Computed values

PET-OMAD-S+D3(BJ) (machine-learned potential) gives monoclinic GaNbS₄ (P2/m) ((100) in-plane biaxial strain of -1%) a strain energy per atom of 1.719 meV per atom and a direction-averaged in-plane stress σ_ip (positive for tension) of -1.547 GPa.
HSE06@PBE gives Sn3HfO8 (P2) a calculated minimum direct band gap of 4.093 eV.
PBE+D3(BJ) gives hexagonal TiReSe₄ (P6̄m2) a unit cell dimension a of 3.397 Å, a cell parameter along the c axis of 12.17 Å, a ρ of 7.511 g cm⁻³, a mean nearest-neighbour distance of 2.534 Å, a distance from rhenium to the closest atom in its first coordination shell of 2.523 Å and a maximum distance from Re to its first-shell neighbors of 2.523 Å.
r2SCAN gives calcite-type vanadium borate (R3̄c) a ρ of 4.060 g cm⁻³, a mean nearest-neighbour distance of 1.510 Å, a unit cell dimension a of 4.627 Å, a cell parameter along the c axis of 14.53 Å and an avg. NN distance at the V site (6 neighbors) of 2.030 Å. Experimentally, it has a = 4.573, c = 14.32 Å (diffraction).
PBE gives orthorhombic ZrMoGeSi₃ (Amm2) an E_f of -0.33 eV per atom.
HSE06 gives a sheet of WSSe (+0.75% uniaxial strain along a shortest lattice vector) (remark: doubtful) an ionization potential (IP) of 5.44 eV.
PBE gives monoclinic TiPd₃Si₃Ge (Pm) an electronic density of states near the Fermi level (within about 0.2 eV) of 0.517 states/eV per atom.
r2SCAN predicts that orthorhombic Hf₃NbO₈ (Amm2) (remark: doubtful: it includes the strain energy of another functional's geometry) has an E_f of -3.44 eV per atom.
rigid-ion Morse (force field) predicts that trigonal Zr₂GeSiO₈ (P3) (+1.5% [112̄0] uniaxial strain, lateral dimensions fixed) has a strain energy per atom of 1.564 meV per atom and a uniaxial tensile stress (negative in compression) of 1.538 GPa.
PBE predicts that trigonal NaLiSO (P3m1) (under 5 GPa pressure) has a volume change of -12.78 %.
MACE-MPA-0 (machine-learned potential) predicts that Co4PtGe (P-6m2) has a C44 of 26.49 GPa, a ν_VRH of 0.389, a v_L (polycrystal) of 4.967 km s⁻¹, a transverse sound velocity v_t of the polycrystalline aggregate of 2.115 km s⁻¹ and a Debye temperature from elastic wave velocities of 307.1 K.
PET-MAD-S 1.6 (machine-learned potential) predicts that tetragonal RbBaInP₂ (P4̄m2) has a frequency of the lowest Γ-point optical mode (negative values denote imaginary frequencies) of -70.36 cm^-1.
Stillinger-Weber (force field) predicts that a sheet of MoSe2 (-1.5% biaxial strain in its plane) (remark: without LO-TO splitting) has an ω_max(Γ) of 402 cm^-1.
SCAN gives cubic TiMoRe₂ (Fm3̄m) ((110) in-plane biaxial strain of -1%) a cell volume per atom of 14.7 A^3/atom.
r2SCAN gives a freestanding sheet of BiSbSeTe₂ (remark: doubtful) an ionization potential (IP) of 5.36 eV.
PBE predicts that CsCl-type CoGa ((110) in-plane biaxial strain of +3%) (remark: without LO-TO splitting) has an ω_max(Γ) of 239 cm^-1.
optB88-vdW gives tetragonal Fe₃Co₂Mn (P4/mmm) (remark: doubtful: it includes the strain energy of another functional's geometry) an E_f of 0.03 eV per atom.
vdW-DF2 predicts that orthorhombic Ba₂LaTaO₆ (Pmm2) (under 2 GPa pressure) has a calculated energy band gap of 3.01 eV.
PBE gives monoclinic zirconium silicate (ZrSiO₄) (C2) a calculated minimum direct band gap of 4.941 eV.
WC predicts that matlockite-type SrFBr (P4/nmm) has a CBM effective mass of 0.51 m0.
PBE+U gives orthorhombic KLaHf₂O₆ (Pmm2) a calculated energy band gap of 3.56 eV.
PBEsol gives trigonal In₂Ga₄As₅Sb (P3m1) (uniaxial [112̄0] strain of +2%) a strain energy per atom of 2.547 meV per atom and a uniaxial tensile stress (negative in compression) of 1.630 GPa.
HSE06@PBE gives a sheet of Bi2Sb4Te9 (-2% biaxial strain in its plane) a calculated energy band gap of 1.21 eV.
GW (G0W0@PBE) predicts that hexagonal Ge₃Si (P6₃mc) (+3% shear, axes [0001] and [11̄00]) (remark: doubtful: the step to a band edge, which was taken from another method's bands, may not hold here) has a calculated minimum direct band gap of 0.666 eV.